Q: What does PBEsol give for Sc4RhNi2Zn (R-3m)?
A: The stiffness matrix element C33 is 185.1 GPa, the stiffness matrix element C44 is 50.84 GPa, the Poisson's ratio from the Hill-averaged bulk and shear moduli is 0.310, the polycrystalline longitudinal elastic wave velocity vl is 5.517 km s⁻¹, the aggregate shear-wave velocity VS is 2.895 km s⁻¹ and the Debye characteristic temperature from elastic data is 381.2 K.

Task: estimate the LDA result for La3 Nb1 O7 (Pnma) (remark: doubtful: it includes the strain energy of another functional's geometry).
Answer: formation energy -3.69 eV atom⁻¹

Task: estimate the r²SCAN result for Pd1 Pt3 Se8 (R-3) ((0001) in-plane biaxial strain of +1.6%).
Answer: strain component in the direction normal to (0001) -1.837 %

Task: estimate the PET-OMat-S (machine-learned potential) result for TaCr5 (Cmmm).
Answer: formation energy 0.06 eV atom⁻¹

Task: estimate the PET-OMAD-S (machine-learned potential) result for Ag1 W2 (Fmmm).
Answer: volume 16.0 A^3/atom

Q: What does PBEsol give for Bi1 I1 Nd1 O4 Sb1 (I4/mmm)?
A: The density of states within about 0.4 eV of the Fermi energy is 0.603 states/eV per atom, the spin polarization around the Fermi energy is 98.22 % and the maximum spin magnetic moment on a single atom is 2.805 μB.

Q: What does HSE06 give for Fe2NiSn (P4/mmm) (on the lattice of Ir2NiSn) (remark: without LO-TO splitting)?
A: The maximum zone-center phonon frequency (no LO-TO splitting) is 263 1/cm.

Task: estimate the LDA result for BeMnS2 (I-42d).
Answer: formation energy -0.77 eV atom⁻¹

Q: What does r²SCAN give for Np1 S2 (P4/nmm)?
A: The density of states within about 0.2 eV of the Fermi energy is 0.665 states/eV per atom, the spin polarization around the Fermi energy is 72.03 % and the maximum spin magnetic moment on a single atom is 3.579 μB.

Q: What does SOGGA give for Cd1 Cu4 Hg1 Sn2 Te8 (Amm2) (at p = 8 GPa)?
A: The volume is 26.0 A^3/atom.

Task: estimate the HSE06 result for As1 Na2 O4 Y1 (P2/m).
Answer: theoretical band gap 2.38 eV

Q: What does PBEsol+DMFT give for Hf2TaVS8 (P3m1) (on the lattice of Hf2TaZrS8)?
A: The maximum long-time d-shell magnetic moment in the paramagnetic phase is 1.282 μB, the largest instantaneous d-shell magnetic moment is 2.037 μB and the ratio of the quasiparticle effective mass to the band mass is 2.055.

Task: estimate the PBEsol+SOC result for MnFePd2 (I4/mmm) (remark: not the ground state).
Answer: net magnetization 1.94 μ_B/atom

Task: estimate the PBEsol result for β-Li3TaO4 (C2/c) (at 10 GPa).
Answer: volume 8.5 A^3/atom
When Li3TaO4 (C2/c) at ambient pressure is measured, the volume is 9.43 Å³/atom (293 K, diffraction).

Task: estimate the PBEsol result for BaMg6Cu2Au2 (Amm2).
Answer: density of states within about 0.4 eV of the Fermi energy 0.531 states/eV per atom

Task: estimate the r²SCAN result for O1 Ti6 (P-31m).
Answer: volume 15.2 A^3/atom
Experiment gives it a volume of 15.43 Å³/atom (diffraction).